GeSb<sub>2</sub>Se<sub>2</sub>Te<sub>2</sub> (R3m, no. 160) by LDA+SOC (remark: doubtful: the gap is so narrow that the bands may be crossed or inverted) → calculated lowest direct band-gap energy E<sub>dir</sub> 0.123 eV
2H-silicon(0001) slab, H-terminated 15.9 Å slab by HSE06@PBE → calculated lowest direct band-gap energy E<sub>dir</sub> 1.847 eV [measured: bulk Si (Fd-3m): smallest direct gap 3.38 eV (298 K, approximate, transition at zone centre, electromodulation reflectance)]
indium nitride(110) slab (F-43m, no. 216), film thickness 10.7 Å by PBE+D4 → calculated lowest direct band-gap energy E<sub>dir</sub> 0.433 eV [measured: bulk InN (zincblende, F-43m): band gap 0.61 eV (direct)]
ordered Ge<sub>0.5</sub>Si<sub>0.5</sub>O<sub>2</sub> (P2<sub>1</sub>, no. 4) by PBE+D3(BJ) → calculated lowest direct band-gap energy E<sub>dir</sub> 4.193 eV
ReSSe (P-1, no. 2) by HSE06@PBE → calculated lowest direct band-gap energy E<sub>dir</sub> 1.716 eV [measured: ReSSe (alloy, P-1): optical gap 1.39 eV (exciton peak in optical absorption)]
cadmium sulfide(10-10) slab (P6<sub>3</sub>/mmc, no. 194), film thickness 9.9 Å by HSE06@PBE → calculated lowest direct band-gap energy E<sub>dir</sub> 1.423 eV [measured: bulk CdS (wurtzite, P63mc): band gap 2.45 eV]
InGa<sub>5</sub>Te<sub>6</sub> (indium gallium telluride) (Cm, no. 8), sheet, 1L by r²SCAN+D3(BJ) → calculated lowest direct band-gap energy E<sub>dir</sub> 2.062 eV
PtSSe (P21/m), sheet, 2 layers by rev-vdW-DF2 → calculated lowest direct band-gap energy E<sub>dir</sub> 0.944 eV
ordered Hf<sub>0.5</sub>Zr<sub>0.5</sub>O<sub>2</sub>(010) slab (P2<sub>1</sub>/m, no. 11), film thickness 5.4 Å by HSE06@PBE → calculated lowest direct band-gap energy E<sub>dir</sub> 4.947 eV
Cd2AsBr (R3m), atomically thin sheet, 1 layer by HSE → calculated lowest direct band-gap energy E<sub>dir</sub> 0.637 eV
ordered In<sub>0.5</sub>Ga<sub>0.5</sub>S (P-3m1, no. 164), sheet, 1L by PBEsol+D3 → calculated lowest direct band-gap energy E<sub>dir</sub> 2.077 eV
Ga<sub>3</sub>As<sub>2</sub>P(100) slab (I-4m2, no. 119), film thickness 4.0 Å by r²SCAN+rVV10 → calculated lowest direct band-gap energy E<sub>dir</sub> 1.854 eV
B20 ruthenium monosilicide by PBE0 (remark: doubtful: the step to a band edge, which was taken from another method's bands, may not hold here) → calculated lowest direct band-gap energy E<sub>dir</sub> 1.405 eV [measured: band gap 0.26 eV (electrical transport)]
LiBaGaP<sub>2</sub> (lithium barium gallium phosphide) (I-4m2, no. 119), (100) surface, film thickness 4.0 Å by PBE+D3 → calculated lowest direct band-gap energy E<sub>dir</sub> 1.005 eV
tetragonal silicon disulfide(110) slab, film thickness 8.0 Å by HSE06@PBE → calculated lowest direct band-gap energy E<sub>dir</sub> 3.482 eV
β-Ge3N4 (P63/m), (0001) surface, 4.7 Å film by PBE+D3 → calculated lowest direct band-gap energy E<sub>dir</sub> 0.366 eV